First-principles data

1. rock salt CdO, -0.8% biaxial strain in the (001) plane: TM average volume per atom 13.1 Å3/atom [measured: unstrained CdO (Fm-3m): volume 12.94 Å³/atom (diffraction)]
2. AgF [#194]: GGA-PBEsol average volume per atom 13.6 Å3/atom [measured: AgF (Fm-3m): volume 14.89 Å³/atom (diffraction)]
3. Ga$_4$N$_3$As [#25]: LDA average volume per atom 13.3 Å3/atom
4. ZnAuNiY [#160]: vdW-DF-C09 average volume per atom 17.7 Å3/atom
5. Zn$_2$K$_3$F$_7$ [#139], +1.6% biaxial strain in the (100) plane: PET-MAD-S 1.6 (machine-learned potential) average volume per atom 14.7 Å3/atom [measured: unstrained Zn2K3F7 (I4/mmm): volume 14.60 Å³/atom (diffraction)]
6. CaMg$_3$ [#225]: LDA average volume per atom 24.3 Å3/atom
7. AlGa$_3$As$_2$N$_2$ [#156]: r²SCAN average volume per atom 16.7 Å3/atom
8. Ga$_3$V$_2$Ti [#65]: GGA-PBEsol average volume per atom 14.0 Å3/atom
9. Na4Ag2PSb [Amm2]: HSE12s average volume per atom 24.3 Å3/atom
10. Au$_2$Ni$_4$MnMgN$_2$ [#139], -3% biaxial strain in the (100) plane: r²SCAN (remark: not the ground state) average volume per atom 11.4 Å3/atom
11. GaHf$_2$N [#166]: r2SCAN+D3(BJ)-ATM average volume per atom 15.2 Å3/atom
12. zinc blende CdS [#216]: WC average volume per atom 24.4 Å3/atom [measured: volume 24.81 Å³/atom (diffraction)]
13. Sn$_2$GePb$_5$ [#35]: HSE03 average volume per atom 37.7 Å3/atom
14. Zn$_8$SeTe$_7$ [#156], -3% biaxial strain in the (10-10) plane: Stillinger-Weber (force field) average volume per atom 26.8 Å3/atom
15. TaAu [P4/nmm], +2.4% uniaxial strain along [100]: EAM (force field) average volume per atom 17.8 Å3/atom
16. BiSbTe$_3$ [#12]: vdW-DF2 average volume per atom 39.8 Å3/atom
17. AlAgRb$_2$I$_6$ [#225]: PBEsol+D3(BJ) average volume per atom 36.1 Å3/atom
18. Cu2Sc2STe3 [C2], +1% biaxial strain in the (100) plane: PET-OMat-S+D3(BJ) (machine-learned potential) average volume per atom 22.4 Å3/atom
19. TaVGe$_4$ [#12], at 10 GPa: LDA average volume per atom 14.2 Å3/atom
20. Ru$_5$TaSi$_4$ [#123], at 2 GPa: r²SCAN average volume per atom 12.9 Å3/atom
21. Ti2TaW2N5 [P3m1]: GGA-PBEsol average volume per atom 10.0 Å3/atom
22. NbSiP [#129]: GGA-PBEsol average volume per atom 14.8 Å3/atom
23. RbTlSe [R3m]: LDA average volume per atom 34.3 Å3/atom
24. TaZr2 [P6/mmm]: HSE06 average volume per atom 20.9 Å3/atom
25. Zr$_2$HfCN$_2$ [#44]: GGA-PBEsol average volume per atom 12.0 Å3/atom
26. Sn$_3$GaC$_3$N [#6]: PET-OMat-S (machine-learned potential) average volume per atom 15.3 Å3/atom
27. NiFe$_2$Si [#44]: r²SCAN average volume per atom 11.1 Å3/atom
28. TlRbKI$_3$ [#15]: PET-MAD-S 1.6 (machine-learned potential) average volume per atom 46.2 Å3/atom
29. Cu$_6$AgPt [#123]: MACE-MPA-0 (machine-learned potential) average volume per atom 13.3 Å3/atom
30. Al$_3$Ni$_5$ [#65], +2% biaxial strain in the (010) plane: r²SCAN average volume per atom 11.5 Å3/atom
31. TaSTe [#216]: r²SCAN average volume per atom 24.8 Å3/atom
32. Ca2In2O5 [I-42m]: r²SCAN average volume per atom 14.7 Å3/atom